First-principles data

Formula, Space group, observed, Method, ΔHf [eV per atom]
KYFeCl6, "C2, monoclinic", -, r2SCAN+U+rVV10, -2.07
C16H20N4O4, P-1, -, r2SCAN+rVV10, -0.26
Ag4TeS, "Imma, orthorhombic", -, r2SCAN, -0.06
BaAg2BiP, "P4/nmm, tetragonal", -, r2SCAN+rVV10, -0.51
MgNi2Cu3, "P6/mmm, hexagonal", -, r2SCAN, 0.01
Cu8P, I4/mmm, -, r2SCAN, 0.01
Sc3ZnC2, "P63/mmc, hexagonal", -, r2SCAN, -0.47
Pt5Cu, "C2/m, monoclinic", -, r2SCAN, -0.08
Na2SrTa2O7, "I4/mmm, tetragonal", -, r2SCAN, -2.96
Ba2Y2Ge4O13, "C2/c, monoclinic", -, r2SCAN, -2.70
Rb2Cu2PdBr6, "C2/m, monoclinic", -, r2SCAN+rVV10, -0.97
C11H11BrO2S, "P-1, triclinic", -, r2SCAN+rVV10, -0.09
Ba3TeS2, P-3m1, -, r2SCAN+rVV10, -2.31
WCoP8, "P-31c, trigonal", -, r2SCAN, -0.30
Sr4IrZn3, "Pmm2, orthorhombic", -, r2SCAN, -0.25
C4H7Cl3O, "P21/c, monoclinic", -, r2SCAN+rVV10, -0.34
C5H4CdN2O5, "P21/c, monoclinic", -, r2SCAN+rVV10, -0.74
BePo (beryllium polonide), "P63mc, hexagonal", -, r2SCAN+rVV10, -0.11
Na3ErSb2Te6, "C2/m, monoclinic", -, r2SCAN+rVV10, -0.87
Cs2RbRhO2, "Pnnm, orthorhombic", -, r2SCAN+rVV10, -1.04
Hg2MoF5, "C2/m, monoclinic", -, r2SCAN+U, -1.98
CaLaNi2In4, "Amm2, orthorhombic", -, r2SCAN, -0.48
YVMnSi2, "I-4m2, tetragonal", -, r2SCAN, -0.66
Mg2Ir3P, "R-3m, rhombohedral", -, r2SCAN, -0.52
CuAg6Zn5, "Immm, orthorhombic", -, r2SCAN, -0.01
CaCu4Zn, "F-43m, cubic", -, r2SCAN, -0.10
VIrCuGa, "F-43m, cubic", -, r2SCAN, -0.33
Gd3In5, "Cmcm, orthorhombic", -, r2SCAN, -0.59
H2Te (tellurium dihydride), "P21/m, monoclinic", -, r2SCAN+rVV10, 0.06
SrNi2Sb2, "P4/nmm, tetragonal", -, r2SCAN, -0.57
Pu5Si3, I4/mcm, "formation enthalpy = -416 kJ/mol (polycrystal, 298 K, exchange reactions)", r2SCAN, -0.59
CaIr2In3, "Cmcm, orthorhombic", -, r2SCAN, -0.40